According to HSE, ordered Li₃HfZr₂.₅Ti₀.₅Ni₄In₃Pb (space group R3m, rhombohedral) has an E_form of -0.44 eV per atom. According to r²SCAN, MgPtSn (space group P6̄2m, hexagonal) has a shear modulus of 35 GPa and a Young modulus of 93 GPa. According to r2SCAN+rVV10, the SbTe (331) surface (space group Fm3̄m, cubic) has a work function Φ of 4.52 eV. At the r2SCAN+rVV10 level, In4GaN5 (space group P21) shows a theoretical band gap of 0.38 eV. Experiment gives Ga0.2In0.8N (alloy, P63mc) a band gap of 0.98 eV (film, 10 K, photoluminescence). According to r²SCAN, the (01-14) surface of BaSr3Be4Si4 (space group P-3m1) has a work function Φ of 3.11 eV. At the r2SCAN+U level, LiFe2Rh3O8 (space group R-3m) shows a largest site-resolved magnetic moment of 3.69 μ_B, a magnetization of 0.00 T and an energy change from FM to the most stable non-FM ordering of -28 meV per magnetic atom. According to r²SCAN, FeZn3 (space group P63/mmc) has an E_form of 0.03 eV per atom. According to r²SCAN, the (40-3) surface of Ga4NbO8 (space group C2/m) has a specific surface energy of 0.94 J/m^2.